At the r2SCAN+rVV10 level, the PbTe (100)/Cu$_2$CdSnTe$_4$ (001) interface shows a work of separation per unit area of 0.537 J m-2, a shortest interfacial contact distance of 2.79 angstrom and a potential step due to the interface dipole of -0.222 eV.

According to DFT (r2SCAN), Sc$_2$AlSi$_2$ (211) (P4/mbm) has a surface energy of 1.38 J m-2.

According to r2SCAN+rVV10, Pm-3m Sc3InN(100) on P4/mmm TlAlF4(001) (remark: this method failed a lab check: work of separation) has a work of separation per unit area of 0.329 J m-2.

According to r2SCAN+rVV10, the Mo$_2$N (001)/Mo (100) interface has a work of separation per unit area of 6.20 J m-2, a shortest interfacial contact distance of 2.01 angstrom and a ΔΦ (Mo$_2$N relative to Mo) of -0.507 eV.

According to r2SCAN+rVV10, the AgAlSe$_2$ (101)/AgGaS$_2$ (101) interface has a work of separation per unit area of 1.26 J m-2, a shortest interfacial contact distance of 2.26 angstrom and a potential step due to the interface dipole of 0.236 eV.

At the r2SCAN+rVV10 with HSE06 band edges level, the cubic LaAlO$_3$ (100)/Cu$_3$NbS$_4$ (100) interface shows a valence band step from Cu$_3$NbS$_4$ to LaAlO$_3$ of -1.60 eV and a conduction band step from Cu$_3$NbS$_4$ to LaAlO$_3$ of 0.686 eV.

At the r2SCAN with HSE06 band edges level, Al on amorphous HfSiO4 (remark: a learned potential made the glass; doubtful) shows a p-type SBH of 4.87 eV.

According to DFT (r2SCAN), HfSi2 on InGaP2(110) has an interface energy E$_{int}$ of 0.794 J m-2.

According to r2SCAN+rVV10, the hexagonal BN (0001)/ScPtSb (110) interface has a work of separation per unit area of 0.355 J m-2, a shortest interfacial contact distance of 3.47 angstrom and a potential step due to the interface dipole of -0.492 eV.

At the HSE06 + SOC level, the ZnTe$_{0.3125}$Se$_{0.6875}$/In$_{0.625}$Al$_{0.1875}$Ga$_{0.1875}$P heterojunction, strained to Zn$_{0.5}$Mg$_{0.5}$Se (110) (remark: this method failed a lab check: barrier for electrons) shows a conduction band step from ZnTe0.3125Se0.6875 to In0.625Al0.1875Ga0.1875P of -0.0808 eV.

At the r2SCAN+rVV10 level, the RbF (100)/Ba$_3$P$_2$O$_8$ (0001) interface shows a work of separation per unit area of 0.500 J m-2, a shortest interfacial contact distance of 2.62 angstrom and a potential step due to the interface dipole of -0.0519 eV.

According to r2SCAN+rVV10, the Pt$_2$Si$_3$ (10$\bar{1}$0)/BaNb$_4$O$_6$ (100) interface has a work of separation per unit area of 2.28 J m-2, a shortest interfacial contact distance of 1.73 angstrom and a ΔΦ (Pt$_2$Si$_3$ relative to BaNb$_4$O$_6$) of 1.64 eV.

At the r2SCAN+rVV10 level, the CaNb$_2$O$_4$ (100)/SrS (100) interface shows a work of separation per unit area of 0.331 J m-2, a shortest interfacial contact distance of 2.83 angstrom and a potential step due to the interface dipole of 1.48 eV.

At the r2SCAN+rVV10 with HSE06 band edges level, the AlGa$_3$N$_4$ (010) [wurtzite (11-20)]/MoSe$_2$ (0001) interface shows a valence band step from MoSe$_2$ to AlGa$_3$N$_4$ of -0.956 eV and a conduction band step from MoSe$_2$ to AlGa$_3$N$_4$ of 1.38 eV.

According to r2SCAN+rVV10, Pm-3n W(100) on Pa-3 MgTe2(100) (remark: this method failed a lab check: work of separation) has a work of separation per unit area of 2.41 J m-2.

According to r2SCAN+rVV10, the tetragonal GeO$_2$ (100)/t-HfO$_2$ (001) interface, coincidence cell 2 has a work of separation per unit area of 2.07 J m-2, a shortest interfacial contact distance of 1.80 angstrom and a potential step due to the interface dipole of 0.858 eV.

According to r2SCAN+rVV10, the InTaO$_4$ (010)/rhombohedral Al$_2$O$_3$ (01$\bar{1}$2) interface has a work of separation per unit area of 2.40 J m-2, a shortest interfacial contact distance of 1.88 angstrom and a potential step due to the interface dipole of -0.723 eV.

At the r2SCAN+rVV10 with HSE06 band edges level, MoSi$_2$ (110) on an InGa$_3$N$_4$ (010) [wurtzite (11-20)] substrate (remark: this method failed a lab check: a barrier's change between two metals on one substrate) shows an n-type SBH of 0.178 eV and a p-type SBH of 2.01 eV.

According to r2SCAN+rVV10, the LaVO$_4$ (011)/CuInS$_2$ (101) interface has a work of separation per unit area of 0.547 J m-2, a shortest interfacial contact distance of 2.21 angstrom and a potential step due to the interface dipole of -1.27 eV.

At the r2SCAN+rVV10 level, the SrHBr (001)/AgInTe$_2$ (001) interface shows a work of separation per unit area of 0.131 J m-2, a shortest interfacial contact distance of 3.69 angstrom and a potential step due to the interface dipole of 0.0294 eV.

At the r2SCAN+rVV10 with HSE06 band edges level, the tetragonal PbTiO$_3$ (100)/AgCuS (110) interface, coincidence cell 2 shows a valence band step from AgCuS to PbTiO$_3$ of -1.88 eV and a conduction band step from AgCuS to PbTiO$_3$ of -0.150 eV.

At the r2SCAN+rVV10 level, the FeNi$_3$ (100)/WSi$_2$ (001) interface shows a work of separation per unit area of 4.64 J m-2, a shortest interfacial contact distance of 2.14 angstrom and a ΔΦ (FeNi$_3$ relative to WSi$_2$) of 0.118 eV.

At the r2SCAN+rVV10 with HSE06 band edges level, a bilayer with W$_{0.25}$Mo$_{0.75}$S$_2$ on top of MoS$_2$ (remark: this method failed a lab check: barrier for holes) shows a valence band step from W0.25Mo0.75S2 to MoS2 of -0.0922 eV.

At the DD-RSH-CAM with spin-orbit coupling level, ZnH$_8$C$_6$O$_4$ (P$\bar{1}$) shows a computed bandgap difference (lowest direct − fundamental, DD-RSH-CAM) of 0.00 eV.

According to HSE06 + SOC, the Ga0.8125Al0.1875N/Ga0.125Al0.875N heterojunction, strained to Ga0.8125Al0.1875N (10$\bar{1}$0) (remark: this method failed a lab check: barrier for holes) has a valence band step from Ga0.125Al0.875N to Ga0.8125Al0.1875N of 0.495 eV.

According to DFT (r2SCAN), the (101) surface of BaIn6Sn (P4/mmm) has a surface energy of 0.51 J m-2.

According to r2SCAN+rVV10, the rock-salt NbN (100)/Si (100) interface has a shortest interfacial contact distance of 1.80 angstrom and a potential step due to the interface dipole of -1.87 eV.

At the DFT (r2SCAN) level, an Ir$_3$Mg/amorphous ZrO$_2$ gate stack (remark: a learned potential made the glass) shows a work function of the separated electrode of 3.63 eV and a rigid work of separation of 2.70 J m-2.

At the r2SCAN+rVV10 level, the TaMoN (001)/CaS (100) interface shows a shortest interfacial contact distance of 2.77 angstrom and a potential step due to the interface dipole of 0.391 eV.

According to hybrid DFT (HSE06), tripotassium hydrogen diselenate (C2/c) has a computed E$_{gap}$ of 5.95 eV.

At the DFT (r2SCAN) level, delta-tungsten mononitride shows an average volume per atom of 10.2 Å³ per atom. Measurements on it find a volume of 10.23 Å³/atom (diffraction).

According to DFT (r2SCAN), Y$_5$Al$_2$Bi$_2$ (Cmce) has an exothermicity of the reaction with Mg(s) of 0.05 eV per Mg atom and a mass of Mg taken up in step 1 relative to initial sample mass of 13.3 %.